Computed values

MACE-MPA-0 (machine-learned potential) run on Tl2ZnSnS4 (C2/m) finished: energy of formation = -0.44 eV/atom
DFT-LDA run on cubic CdNa2Si (#216) finished: energy of formation = -0.03 eV/atom
DFT-LDA run on hexagonal C2GePb3 (#186) (remark: doubtful: it includes the strain energy of another functional's geometry) finished: energy of formation = 1.25 eV/atom
DFT (PBEsol) run on rhombohedral O12Pb3Si3W (#146) finished: energy of formation = -2.21 eV/atom
r2SCAN meta-GGA run on Au3In2Sn (C2/m) (remark: doubtful: it includes the strain energy of another functional's geometry) finished: energy of formation = -0.09 eV/atom
PET-OMat-S (machine-learned potential) run on CdHfCl6 (R-3m) (remark: doubtful: it includes the strain energy of another functional's geometry) finished: energy of formation = -1.72 eV/atom
DFT (PBEsol) run on tetragonal BaO6PbTi2 (#107) finished: energy of formation = -2.84 eV/atom
PET-MAD-S 1.6 (machine-learned potential) run on orthorhombic Al2Nb3Ta3 (#25) finished: energy of formation = -0.21 eV/atom
PW91 run on tetragonal Hf2O9Pb3Sn (#123) (remark: doubtful: it includes the strain energy of another functional's geometry) finished: energy of formation = -2.23 eV/atom
SevenNet-l3i5 (machine-learned potential) run on NdCoNi2B4 (Pm) finished: energy of formation = -0.26 eV/atom
DFT (PBEsol) run on orthorhombic PbPd3S4 (#47) (remark: doubtful: it includes the strain energy of another functional's geometry) finished: energy of formation = -0.30 eV/atom
DFT-LDA run on rhombohedral MgO2Zn (#166) finished: energy of formation = -2.56 eV/atom
DFT (PBEsol) run on PtIrSi (F-43m) finished: energy of formation = -0.69 eV/atom
DFT (PBEsol) run on trigonal Cd4S3Te (#156) finished: energy of formation = -0.52 eV/atom
DFT-LDA run on rhombohedral GeSi3Ti4 (#146) finished: energy of formation = -0.58 eV/atom
r2SCAN meta-GGA run on trigonal In4SSe3 (#156) (remark: doubtful: it includes the strain energy of another functional's geometry) finished: energy of formation = -0.67 eV/atom
DFT-LDA run on tetragonal GeO2Ti2 (#119) finished: energy of formation = -1.77 eV/atom
DFT (PBE) run on monoclinic Al4Ti3 (#12) (remark: doubtful: it includes the strain energy of another functional's geometry) finished: energy of formation = -0.26 eV/atom
rev-vdW-DF2 run on rhombohedral germanium(II) selenide finished: energy of formation = -0.27 eV/atom; vs observed: GeSe (Pnma): formation enthalpy -50.3 kJ/mol, or -0.26066 eV/atom (298.15 K)
DFT (PBE) run on Cu3Au-type Cu3Pt finished: energy of formation = -0.13 eV/atom; vs observed: formation enthalpy -43.2 kJ/mol
PET-OMat-S (machine-learned potential) run on tetragonal Ag2Au3 (#123) finished: energy of formation = -0.04 eV/atom
r2SCAN meta-GGA run on orthorhombic Hf3O4Si (#44) (remark: doubtful: it includes the strain energy of another functional's geometry) finished: energy of formation = -2.22 eV/atom
AM05 run on cubic LiPt7 (#225) finished: energy of formation = -0.24 eV/atom
DFT (PBEsol) run on tetragonal CdMg2S4Zn (#99) finished: energy of formation = -1.00 eV/atom
DFT (PBEsol) run on orthorhombic O8Ti3Zr (#71) finished: energy of formation = -3.21 eV/atom
DFT (PBEsol) run on hexagonal Al4AsPS3 (#187) finished: energy of formation = -0.48 eV/atom
r2SCAN meta-GGA run on GeSiC2 (P-3m1) (remark: doubtful: it includes the strain energy of another functional's geometry) finished: energy of formation = 0.48 eV/atom
DFT (PBE) run on monoclinic B2InN2P (#8) finished: energy of formation = -0.23 eV/atom
DFT (PBE) run on Ge5SiN8 (F-43m) finished: energy of formation = -0.05 eV/atom
MACE-MPA-0 (machine-learned potential) run on trigonal AsNbO6Sr (#149) finished: energy of formation = -2.39 eV/atom
DFT (PBE) run on orthorhombic HfNbSi4Ti2 (#47) finished: energy of formation = -0.45 eV/atom
WC run on trigonal Mo3N6TaW2 (#156) (remark: doubtful: it includes the strain energy of another functional's geometry) finished: energy of formation = -0.36 eV/atom